monoclinic Al7Ti3 in C2/m, #12 | DFT (r2SCAN) | shear modulus: 87 GPa | Young's modulus: 209 GPa
hexagonal B6MgNb2 in P6/mmm, #191 | DFT (r2SCAN) | shear modulus: 186 GPa | Young's modulus: 437 GPa
orthorhombic HfNb2Re in Immm, #71 | DFT (r2SCAN) | shear modulus: 76 GPa | Young's modulus: 201 GPa
SrSb2 in C2/m | r2SCAN+rVV10 | shear modulus: 16 GPa | Young's modulus: 41 GPa
Co4Pd3 in R-3m | DFT (r2SCAN) | shear modulus: 81 GPa | Young's modulus: 214 GPa
monoclinic BiCl4Cs in C2/c, #15 | r2SCAN+rVV10 | shear modulus: 5 GPa | Young's modulus: 13 GPa
pyrochlore Mo2O7Y2 | DFT (r2SCAN) | shear modulus: 87 GPa | Young's modulus: 227 GPa
monoclinic AsO4TlZn in P2_1, #4 | DFT (r2SCAN) | shear modulus: 17 GPa | Young's modulus: 46 GPa
tetragonal Ni2Si in I4/mmm, #139 | DFT (r2SCAN) | shear modulus: 57 GPa | Young's modulus: 156 GPa [experiment: Ni2Si (Pnma): Young's modulus = 160.88 GPa]
cubic N2W in Fd-3m, #227 | DFT (r2SCAN) | shear modulus: 28 GPa | Young's modulus: 79 GPa
orthorhombic CdCuIn in Fmmm, #69 | DFT (r2SCAN) | shear modulus: 21 GPa | Young's modulus: 58 GPa
trigonal LuO3Y in P3m1, #156 | DFT (r2SCAN) | shear modulus: 48 GPa | Young's modulus: 131 GPa
Pt13B2 in P-1 | DFT (r2SCAN) | shear modulus: 61 GPa | Young's modulus: 170 GPa
LiBO2 in I-42d | DFT (r2SCAN) | shear modulus: 121 GPa | Young's modulus: 294 GPa
trigonal BaGe4O9 in P321, #150 | DFT (r2SCAN) | shear modulus: 49 GPa | Young's modulus: 126 GPa
orthorhombic Al15Rh7Ti8 in Imm2, #44 | DFT (r2SCAN) | shear modulus: 94 GPa | Young's modulus: 235 GPa
hexagonal BiTe3Zr4 in P-6m2, #187 | r2SCAN+D4 | shear modulus: 64 GPa | Young's modulus: 158 GPa
rock-salt CaTe in Fm-3m | r2SCAN+rVV10 | shear modulus: 27 GPa | Young's modulus: 67 GPa
Hf2TiO6 in P21/c | r2SCAN+rVV10 | shear modulus: 87 GPa | Young's modulus: 214 GPa
Al5O7(OH) in P63mc | DFT (r2SCAN) | shear modulus: 124 GPa | Young's modulus: 312 GPa
monoclinic Cl3La3O7Si2 in P2_1, #4 | DFT (r2SCAN) | shear modulus: 45 GPa | Young's modulus: 114 GPa
monoclinic AlNaO8W2 in C2/c, #15 | r2SCAN+U | shear modulus: 24 GPa | Young's modulus: 61 GPa
wurtzite SeZn | DFT (r2SCAN) | shear modulus: 30 GPa | Young's modulus: 77 GPa [experiment: SeZn (F-43m): shear modulus = 29.1 GPa; SeZn (zincblende, F-43m): Young's modulus = 67 GPa]
rhombohedral Pd3Rh2 in R-3m, #166 | DFT (r2SCAN) | shear modulus: 77 GPa | Young's modulus: 206 GPa
monoclinic Cd31FeO16Te16 in C2, #5 | DFT (r2SCAN) | shear modulus: 15 GPa | Young's modulus: 42 GPa
orthorhombic Ge3Sb3Sc10 in Amm2, #38 | r2SCAN+rVV10 | shear modulus: 61 GPa | Young's modulus: 148 GPa
D022 Pd3Ta in I4/mmm, #139 | DFT (LDA) | shear modulus: 106 GPa | Young's modulus: 280 GPa
tetragonal BrCu2S in I-42d, #122 | DFT (r2SCAN) | shear modulus: 13 GPa | Young's modulus: 38 GPa
monoclinic LiSbSe3Sn in P2_1/c, #14 | r2SCAN+rVV10 | shear modulus: 18 GPa | Young's modulus: 44 GPa
hexagonal AsGaOSr in P6_3mc, #186 | r2SCAN+rVV10 | shear modulus: 40 GPa | Young's modulus: 100 GPa
SiBr2Cl2 in P21/c | r2SCAN+rVV10 | shear modulus: 5 GPa | Young's modulus: 11 GPa
cubic Ta3Ti in Fm-3m, #225 | DFT (r2SCAN) | shear modulus: 44 GPa | Young's modulus: 122 GPa